Computed values

Within r²SCAN, cubic Mg<sub>3</sub>NSb (No. 221) is found to have a magnetic moment per atom of 0.00 μB/atom.

Within r²SCAN, trigonal AuO<sub>4</sub>Re (No. 152) is found to have a magnetic moment per atom of 0.00 μB/atom.

Within HSE06, PbO (R3m) is found to have a calculated E<sub>g</sub>^dir of 1.31 eV, a density of 9.54 g/cm3 and a formation energy ΔE<sub>cp</sub> relative to the most competing phases of 242 meV atom⁻¹. Experiment gives PbO (P4/nmm) a smallest direct gap of 2.84 eV (300 K, optical absorption). Experiment gives PbO (phase not stated) a density of 9.6 g/cm³.

Within r²SCAN, La3O3(BO3) (Pmn21) is found to have a magnetic moment per atom of 0.00 μB/atom.

Within GGA-PBE, orthorhombic BLuN (No. 63) (wavelength: 633, thickness: 10) is found to have a smallest eigenvalue of the plasma frequency tensor of 3.21 eV, a width of the transparency window above the lowest plasmon of 0.00 eV, an optical reflectivity at a wavelength of 633 nm of 15 %, a LSPR quality factor −ε′/ε″ (λ = 633 nm) of 0.00, a CIELAB L* of 53 and an a* (+ red, − green) of -6.

Li2AuGa (F-43m) was studied in r²SCAN, where its cell volume per atom equals 14.7 Å³/atom. Experimentally, it has a volume of 14.81 Å³/atom (diffraction).

CdTaS2 (P63/mmc) was studied in GGA-PBEsol, where its formation energy per atom equals -0.87 eV/atom.

Within linear response in r2SCAN, cubic IrLu<sub>2</sub>Rh (No. 225) is found to have an electron-phonon mass enhancement parameter λ at the r2SCAN level of 0.06.